PbSiGe2 (P3m1), (11-20) surface, 6.3 Å film | DFT (r2SCAN) | calculated band gap 0.00 eV
Mo3SSe4Te (Cm) | PET-OMat-S+D3(BJ) (machine-learned potential) | formation energy per atom -0.66 eV atom⁻¹
WZrSi2 (Pmc21), (010) surface, 14.9 Å film | optB88-vdW | WF 3.77 eV
InP (I-4m2) | DFT (r2SCAN) | average volume per atom 25.8 Å^3/atom; vs expt.: InP (F-43m): volume = 25.27 Å³/atom (diffraction)
ordered Sb2Se0.5Te2.5 (P2/m), Si_Sb (next to 2 Se and 4 Te), 12.5% Si-doped | rev-vdW-DF2 | calculated ε(lowest unoccupied) − ε(highest occupied) 0.000 eV
BaGa3Sn2 (P-3m1) | DFT (r2SCAN) (remark: doubtful) | DOS within ~0.4 eV of E_F 0.350 states/eV per atom | formation energy referenced to the P6/mmm phases of BaSn5 and BaGa5 1.230 meV/atom
Ti3SnS8, sheet | hybrid DFT (HSE06) | E_vac − E_CBM 6.08 eV
YPtGe (F-43m) | DFT-PBEsol | DOS within ~0.4 eV of E_F 0.942 states/eV per atom | elastic stiffness constant C11 160.2 GPa | elastic stiffness constant C12 82.33 GPa | elastic stiffness constant C44 -10.08 GPa